Computed values

* CuZr2(110) in C2/m, d_slab = 9.0 Å: DFT-PBEsol surface energy 1.91 J/m2
* Heusler LiAg2Sn in Fm-3m, Hf_{Sn} defect, substituted fraction x = 1/8: DFT-PBEsol density of states N(E) averaged over approximately E_F ± 0.4 eV 0.290 states/eV per atom
* beta-MoSi2, H_{i}^0 defect, 27-site supercell: DFT (LDA) theoretical electronic gap between occupied and empty levels 0.000 eV
* InAlAsSb in Pmn2_1: DFT (LDA) formation energy -0.21 eV atom⁻¹
* W2MoSi6(001) in C222, d_slab = 6.6 Å: r2SCAN+D3(BJ) surface energy 2.63 J/m2
* WP2 in Cmc21, neutral P vacancy (4-fold site), 36-atom cell: DFT-PBE density of states N(E) averaged over approximately E_F ± 0.4 eV 0.332 states/eV per atom
* rock-salt CaSe(001) in Fm-3m, d_slab = 5.9 Å: HSE06@PBE theoretical energy band gap 3.57 eV; vs experiment: bulk CaSe (NaCl type, Fm-3m): band gap 3.85 eV (single crystal, 2 K, indirect, X conduction band to Γ valence band)
* CoNi3B2 in Fmm2, (110) surface, 5.4 Å film: DFT-PBEsol electron work function 4.94 eV
* OsRuB4(110) in Pmm2, d_slab = 7.3 Å: PET-OMat-S (machine-learned potential) surface energy 1.79 J/m2
* LuInO3 in C2/m, (100) surface, 5.8 Å film: DFT-PBE surface energy 0.85 J/m2
* Mo4SSeTe6 in Pm: DFT (LDA) (remark: doubtful: it includes the strain energy of another functional's geometry) formation energy -0.31 eV atom⁻¹
* Ti4Pt4Ge3Si in Amm2, Sc substituting for Ti (site 2 of 3), 1 in 8: DFT-PBEsol (remark: doubtful) total spin moment per cell 0.258 μB, maximum local spin moment 0.025 μB
* RuGe in Pm-3m, neutral Ru-on-Ge antisite, 32-atom cell: DFT-HSE06 (remark: doubtful) total spin moment per cell 0.247 μB, maximum local spin moment 0.071 μB
* AlGa2PAs2 in Imm2, (100) surface, 8.0 Å film: HSE06@PBE theoretical minimum direct energy gap 2.022 eV
* CrSiTe3 in R-3: PET-OMat-S+D3(BJ) (machine-learned potential) average volume per atom 25.9 A^3/atom
* In2GaAlP4 in P3m1, Pb_{Ga} defect, substituted fraction x = 1/4: DFT-PBE (remark: doubtful: the moment doesn't fit the electron count, so bands are partly filled on this k-mesh) total spin moment per cell 0.666 μB, maximum local spin moment 0.066 μB
* wurtzite ZnSe in P6_3mc, Sb_{Se} defect, +2% biaxial strain in the (0001) plane, 1/18 doping: PET-OMat-S (machine-learned potential) ΔE_sub 2.08 eV
* BaNi2As2(001) in C2/m, d_slab = 11.7 Å: DFT-PBEsol density of states N(E) averaged over approximately E_F ± 0.2 eV 0.690 states/eV per atom
* TaGaP in P-62m, As substituting for P (next to 3 Ga and 6 Ta), 11.1% As: DFT-PBEsol density of states N(E) averaged over approximately E_F ± 0.4 eV 0.479 states/eV per atom
* WMoSe4 in Pmmn, W_{Mo}^0 defect, 24-site supercell, all Δμ = 0 relative to the elemental phases: MACE-MPA-0+D3(BJ) (machine-learned potential) formation energy 0.26 eV
* elpasolite Cs2NaInCl6(110), d_slab = 14.8 Å: DFT-PBEsol conduction band minimum below the vacuum level 3.93 eV
* orthorhombic GeS in Pnma, sheet, 1 layer: HSE06@PBE conduction band minimum below the vacuum level 3.05 eV; vs experiment: GeS (Pnma): electron affinity 4.11 eV (photoemission ionisation energy minus band gap)
* alpha-Fe(111), d_slab = 4.0 Å: PET-OMat-S (machine-learned potential) surface energy 2.74 J/m2; vs experiment: Fe (Im-3m): mean surface energy 2.1 J/m² (generally measured just below the melting point)
* zinc-blende CdSe(110), d_slab = 8.6 Å: BLYP+D3(BJ) ionization potential 5.48 eV; vs experiment: CdSe (phase not stated): ionisation energy 6.62 eV (single crystal, (110) face, 1x1 surface)